DFT results

## Al4SiC4 (Pnma), compare: mixture
RPBE results
V0 (RPBE): 11.57 Å³/atom
RPBE formation energy: -0.055 eV/atom
observed: Al4SiC4 (P63mc): volume = 11.20 Å³/atom (298 K, diffraction)

## TaRe (Pm-3m), compare: elements
RPBE results
V0 (RPBE): 16.63 Å³/atom
RPBE formation energy: -0.419 eV/atom

## HfTaC2 (R-3m), compare: mixture
RPBE results
V0 (RPBE): 12.00 Å³/atom
RPBE formation energy: -0.753 eV/atom

## YRh5 (P6/mmm), compare: mixture
RPBE results
V0 (RPBE): 17.36 Å³/atom
RPBE formation energy: -0.302 eV/atom
observed: volume = 16.38 Å³/atom (diffraction)

## CrAl3 (I4/mmm), compare: mixture
RPBE results
V0 (RPBE): 15.00 Å³/atom
RPBE formation energy: -0.163 eV/atom
highest RPBE on-site magnetic moment: 2.17 Bohr magnetons
observed: CrAl3 (phase not stated): formation enthalpy = -12 kcal/mol, or -0.13 eV/atom (298 K)

## MoZn7 (Fm-3m), compare: mixture
RPBE results
V0 (RPBE): 15.40 Å³/atom
RPBE formation energy: -0.005 eV/atom

## NbRh6Be5 (Immm), compare: mixture
RPBE results
V0 (RPBE): 12.01 Å³/atom
RPBE formation energy: -0.607 eV/atom

## Ta4ZnB (P4/mcc), compare: mixture
RPBE results
V0 (RPBE): 15.56 Å³/atom
RPBE formation energy: -0.296 eV/atom

## rock-salt HfN (Fm-3m), compare: structure
RPBE results
V0 (RPBE): 11.96 Å³/atom
RPBE formation energy: -1.464 eV/atom
observed: volume = 11.53 Å³/atom (diffraction), formation enthalpy = -374 kJ/mol (298 K)

## La3Ge2Si2 (C2/m), compare: mixture
RPBE results
V0 (RPBE): 25.68 Å³/atom
RPBE formation energy: -0.753 eV/atom

## NbAu (Cmme), compare: elements
RPBE results
V0 (RPBE): 18.32 Å³/atom
RPBE formation energy: -0.116 eV/atom